DFT results

We ran AM05 on a neutral H interstitial in ZnO (R3m) (32-atom cell, O-rich) (remark: doubtful: it includes the strain energy of another functional's geometry) and found that its formation energy is 1.2 eV.
When indium substituting for aluminum (next to 6 Al and 8 Fe) in Fe2NiAl3 (P4/mmm, tetragonal) (1/12 substitution) is calculated with PBEsol, the length of lattice vector a is 2.883 Å, the length of lattice vector c is 8.528 Å, the mean dopant-site bond length (CN = 14) is 2.685 Å and the volume change per atom is 2.454 %.
When gold substituting for nickel (site 1 of 5) in CrFeNi14 (P4/mmm, tetragonal) (1/28 substitution) is calculated with r2SCAN+rVV10, the DOS near E_F (about ±0.4 eV) is 1.047 states/eV per atom, the spin polarisation of the electronic states near the Fermi level is -42.00 %, the net spin magnetic moment per cell is 29.94 Bohr magnetons and the maximum atom-resolved spin moment is 3.189 Bohr magnetons.
When a (100)-oriented surface of Fe4Ni5 (I4/mmm, tetragonal) (3.8 Å thick film) is calculated with HISS, the net magnetization is 1.9 μB per atom.
We ran HSEsol on a neutral titanium vacancy defect (site 1 of 2) in Ti2VMo5N4 (Pmm2, orthorhombic) (24-atom host supercell) and found that its DOS near E_F (about ±0.4 eV) is 0.405 states/eV per atom.
We ran r2SCAN on gallium substituting for zinc in BaLaAu2Zn2 (P-3m1, trigonal) (1/8 substitution) and found that its ΔE_sub is -0.3 eV.
When ilmenite-type CaSnO3 is calculated with optB88-vdW, the calculated largest spacing between adjacent energy levels near the Fermi level is 3.138 eV and the calculated energy gap between occupied and unoccupied states is 3.138 eV. When CaSnO3 (R-3) is measured, the band gap is 4.4 eV (powder, optical absorption).
We ran PBEsol on a (10-10) film of Ti6CuTe2 (approximately 12 Å thick, indexed in the ordered unit cell, with Zr on the outermost Ti sites) and found that its net magnetization is 0.2 μB per atom.